First-principles data

WMo<sub>4</sub>S<sub>10</sub> [Cm, #8]
functional: HSE06+D3(BJ)
calculated smallest valence-to-conduction band gap at the same k-point: 1.920 eV
direction-averaged hole mass m<sub>h</sub> (harmonic mean): 0.657 mₑ
experimental value: Mo0.8W0.2S2 (alloy, P63/mmc): optical gap = 1.82 eV (monolayer, PL emission energy, photoluminescence)

rubidium hexabromotellurate(101) [I4/m, #87], d<sub>slab</sub> = 12.4 Å
functional: DFT-HSE06
calculated smallest valence-to-conduction band gap at the same k-point: 3.044 eV

KLaS2 [R-3m]
functional: HISS+SOC
calculated smallest valence-to-conduction band gap at the same k-point: 4.170 eV

scheelite-type strontium chromate(001), d<sub>slab</sub> = 12.3 Å
functional: DFT-HSE06
calculated smallest valence-to-conduction band gap at the same k-point: 3.983 eV

thallium oxychloride [Pmmn, #59]
functional: DFT (LDA)
calculated smallest valence-to-conduction band gap at the same k-point: 1.095 eV

YI3 [R-3], sheet, 2 layers
functional: HSE06+D3
calculated smallest valence-to-conduction band gap at the same k-point: 4.117 eV

YScInN<sub>3</sub>(010) [Pmmn, #59], d<sub>slab</sub> = 11.8 Å
functional: DFT-HSE06
calculated smallest valence-to-conduction band gap at the same k-point: 2.461 eV

FrZnI<sub>3</sub>(010) [Cmc2<sub>1</sub>, #36], d<sub>slab</sub> = 14.7 Å
functional: DFT-r2SCAN
calculated smallest valence-to-conduction band gap at the same k-point: 3.662 eV

Ba<sub>3</sub>Lu<sub>2</sub>O<sub>6</sub>(101) [I4/mmm, #139], d<sub>slab</sub> = 8.4 Å
functional: HISS+SOC
calculated smallest valence-to-conduction band gap at the same k-point: 4.461 eV

SrTeF<sub>6</sub>(100) [C2/m, #12], d<sub>slab</sub> = 8.9 Å
functional: DFT-HSE06
calculated smallest valence-to-conduction band gap at the same k-point: 6.441 eV

Cs<sub>2</sub>RuO<sub>2</sub>Cl<sub>4</sub>(100) [I4/mmm, #139], d<sub>slab</sub> = 10.9 Å
functional: DFT-HSE06
calculated smallest valence-to-conduction band gap at the same k-point: 2.844 eV

MgZrTiO<sub>5</sub>(001) [C2/m, #12], d<sub>slab</sub> = 10.2 Å
functional: WC
calculated smallest valence-to-conduction band gap at the same k-point: 2.143 eV

PbAl2ZrO6 [P-3m1], (10-10) surface, 6.0 Å film
functional: HSEsol
calculated smallest valence-to-conduction band gap at the same k-point: 3.498 eV

NiSi<sub>2</sub>P<sub>3</sub>(100) [Imm2, #44], d<sub>slab</sub> = 7.0 Å
functional: r2SCAN+rVV10
remark: doubtful: the gap is so narrow that the bands may be crossed or inverted
calculated smallest valence-to-conduction band gap at the same k-point: 0.100 eV

In<sub>7</sub>GaSe<sub>8</sub> [R3m, #160], two-dimensional (2D) nanosheet, 1 layer thick
functional: HSE06+D3
calculated smallest valence-to-conduction band gap at the same k-point: 2.418 eV

Tl<sub>2</sub>ZrBr<sub>6</sub> [R-3, #148], two-dimensional (2D) nanosheet, 3 monolayers
functional: r2SCAN+rVV10
calculated smallest valence-to-conduction band gap at the same k-point: 2.994 eV

Ge<sub>6</sub>SnSe<sub>8</sub> [R-3, #148], two-dimensional (2D) nanosheet, 2 monolayers
functional: DFT-HSE06
calculated smallest valence-to-conduction band gap at the same k-point: 1.302 eV

Sr<sub>4</sub>PbS<sub>5</sub>(110) [I4/m, #87], d<sub>slab</sub> = 20.0 Å
functional: DFT-r2SCAN
calculated smallest valence-to-conduction band gap at the same k-point: 2.730 eV

GaSF [P3m1, #156], two-dimensional (2D) nanosheet, 1 layer thick
functional: HSE06+D3(BJ)
calculated smallest valence-to-conduction band gap at the same k-point: 4.785 eV

indium diiodide, thin film exposing the (001) face, ~11 Å thick, outermost I replaced by Br
functional: DFT-HSE06
calculated smallest valence-to-conduction band gap at the same k-point: 2.672 eV

KLiCrO<sub>4</sub>(100) [I-4, #82], d<sub>slab</sub> = 13.8 Å
functional: HSE12s
calculated smallest valence-to-conduction band gap at the same k-point: 4.708 eV

germanium monosulfide [P6<sub>3</sub>mc, #186], two-dimensional (2D) nanosheet, 2 monolayers
functional: HISS
calculated smallest valence-to-conduction band gap at the same k-point: 2.637 eV
experimental value: bulk GeS (Pnma): smallest direct gap = 1.59 eV (single crystal, 295 K, photoreflectance)

KSrRhH6 [F-43m], (110) surface, 5.4 Å film
functional: DFT-HSE06
calculated smallest valence-to-conduction band gap at the same k-point: 4.694 eV

TlInF3 [C2/m]
functional: HISS
calculated smallest valence-to-conduction band gap at the same k-point: 4.180 eV
direction-averaged hole mass m<sub>h</sub> (harmonic mean): 1.695 mₑ

rubidium hafnium chloride(0001) [R-3, #148], d<sub>slab</sub> = 11.6 Å
functional: DFT-r2SCAN
calculated smallest valence-to-conduction band gap at the same k-point: 4.652 eV

K2BeO2 [P21/c], (010) surface, 8.6 Å film
functional: HSEsol
calculated smallest valence-to-conduction band gap at the same k-point: 3.352 eV

Ag<sub>3</sub>PTe<sub>4</sub>(100) [Pmn2<sub>1</sub>, #31], d<sub>slab</sub> = 8.7 Å
functional: DFT-HSE06
calculated smallest valence-to-conduction band gap at the same k-point: 1.915 eV

SbAsO3 [P21/c], sheet, 3 layers
functional: DFT (LDA)
calculated smallest valence-to-conduction band gap at the same k-point: 3.644 eV

HfZrPtSe<sub>6</sub> [Cm, #8], two-dimensional (2D) nanosheet, 2 monolayers
functional: LAK
calculated smallest valence-to-conduction band gap at the same k-point: 1.093 eV

ScTeI [P3m1, #156], two-dimensional (2D) nanosheet, 4 monolayers
functional: r2SCAN+D3(BJ)
remark: doubtful: the gap is so narrow that the bands may be crossed or inverted
calculated smallest valence-to-conduction band gap at the same k-point: 0.413 eV

In<sub>3</sub>Ga<sub>2</sub>P<sub>5</sub>(100) [C2, #5], d<sub>slab</sub> = 18.0 Å
functional: HSE06@PBE
calculated smallest valence-to-conduction band gap at the same k-point: 1.831 eV

Ga<sub>2</sub>Se<sub>5</sub> [C2/m, #12], two-dimensional (2D) nanosheet, 1 layer thick
functional: rev-vdW-DF2
calculated smallest valence-to-conduction band gap at the same k-point: 1.536 eV